1. PbSrHfTiO6 (Pmm2), Ni on the Hf site, 1 in 4: r²SCAN theoretical widest gap in the density of states around E_F 1.573 eV, theoretical energy of the lowest unoccupied state relative to the highest occupied state 0.605 eV
2. HfZrSi2O8 (I-4m2), Bi on the Si site (site 2 of 2), 1 in 6: PBEsol theoretical widest gap in the density of states around E_F 2.733 eV, theoretical energy of the lowest unoccupied state relative to the highest occupied state 0.481 eV
3. hexagonal CsMgCl3 (P63/mmc): vdW-DF2 theoretical widest gap in the density of states around E_F 5.005 eV, theoretical energy of the lowest unoccupied state relative to the highest occupied state 5.005 eV [observed: band gap 8.5 eV]
4. Al2PAs (R3m), neutral P-on-As antisite, 64-atom cell: HSE06+D4 theoretical widest gap in the density of states around E_F 2.075 eV, theoretical energy of the lowest unoccupied state relative to the highest occupied state 2.075 eV
5. ordered Ge0.25Si0.75O2 (Cmmm), neutral O vacancy (site 3 of 3), 48-atom cell: r²SCAN theoretical widest gap in the density of states around E_F 3.624 eV, theoretical energy of the lowest unoccupied state relative to the highest occupied state 3.624 eV
6. ordered Ba0.5Sr0.5O (R-3m): PBE theoretical widest gap in the density of states around E_F 2.506 eV, theoretical energy of the lowest unoccupied state relative to the highest occupied state 2.506 eV
7. ordered In0.75Al0.25N (Pm): HSE06@PBE theoretical widest gap in the density of states around E_F 1.208 eV, theoretical energy of the lowest unoccupied state relative to the highest occupied state 1.208 eV
8. rutile-type SiO2, neutral interstitial O, 48-atom cell: mBJ theoretical widest gap in the density of states around E_F 6.925 eV, theoretical energy of the lowest unoccupied state relative to the highest occupied state 6.925 eV [observed: undoped SiO2 (P42/mnm): optical gap 8.75 eV (single crystal, 290 K, optical absorption threshold)]